ordered Ge0.625Si0.375 (Cm), -2% uniaxial strain along [010]
functional: AM05
volume: 21.7 Å³/atom

rutile TiO2, at 10 GPa
functional: Buckingham (force field)
volume: 9.7 Å³/atom
experiment: TiO2 (P42/mnm) at ambient pressure: volume = 10.39 Å³/atom (diffraction)

GaAl2N3 (Cm), -1% biaxial strain in the (001) plane
functional: PBE
hole mass (harmonic mean over directions): 0.646 m_e
energy relative to the unstrained cell: 2.670 meV/atom
mean in-plane stress, positive in tension: -3.818 GPa

2H-GaAs, -0.75% uniaxial strain along [11-20]
functional: LDA
remark: without LO-TO splitting
highest zone-center phonon: 277 cm-1
experiment: GaAs (P63mc): highest zone-centre phonon = 267 cm⁻¹ (nanostructure, Raman scattering at room temperature)